Ge4Si [I41/amd] | B3LYP | calculated largest energy gap near the Fermi level 1.570 eV | calculated gap between the highest occupied and lowest unoccupied levels 1.570 eV; vs observed: Ge0.8Si0.2 (diamond, random alloy, Fd-3m): band gap 0.85 eV (300 K)
InAuAs2 [No. 2] | PBEsol | a-axis lattice constant 3.694 Å | unit cell dimension b 4.241 Å | lattice constant c 6.050 Å | crystallographic density Dx 8.886 g/cm^3 | mean nearest-neighbour (NN) spacing 2.586 Å | average bond length from Au to its 6 closest atoms 2.718 Å
Ta4RhCo [No. 124] | r2SCAN | volume per atom 16 Å3/atom
CeSbTe(100) slab [No. 129], film thickness 8.6 Å | PBEsol+SOC | near-Fermi-level density of states (DOS, window half-width ≈ 0.2 eV) 2.890 states/eV per atom | highest spin moment of any atom 0.700 Bohr magnetons | largest orbital moment magnitude on any atom 0.990 Bohr magnetons
HfTaSe2Te2 [P2/m], sheet, 1 layer | optB88-vdW | near-Fermi-level density of states (DOS, window half-width ≈ 0.2 eV) 0.469 states/eV per atom
Zr3TiGe2 [No. 42] | PBEsol+DMFT | maximum PM-phase persistent d-shell moment 0.143 Bohr magnetons | highest instantaneous on-site magnetic moment of the d electrons 1.632 Bohr magnetons | quasi-particle mass in units of the bare band mass 1.071
manganese monoxide [No. 166], point defect V_Mn×, biaxially strained by -3.6% in the (0001) plane, cell of 28 atoms | PBEsol | cell spin magnetic moment 3 Bohr magnetons | highest spin moment of any atom 3.883 Bohr magnetons
TlInTiF6(010) slab [No. 8], film thickness 6.0 Å | r2SCAN | γ_surf 0.1 J m-2
Mg2Mo4Ni5Rh [No. 139] | MACE-MPA-0 (machine-learned potential) | formation energy per atom -0.1 eV per atom
ZnGa2SnN4 [No. 82], point defect Zn_Sn×, 40-atom cell, μi = μi(pure element) | HSE06 (remark: doubtful: it includes the strain energy of another functional's geometry) | E_form 3.9 eV
LiCaGaF6 [P312] | r²SCAN-L | conduction-band effective mass 0.63 m_0
A-type yttria, point defect Ba_Y, 1-in-18 replacement | PBEsol | cell spin magnetic moment 0.925 Bohr magnetons | highest spin moment of any atom 0.083 Bohr magnetons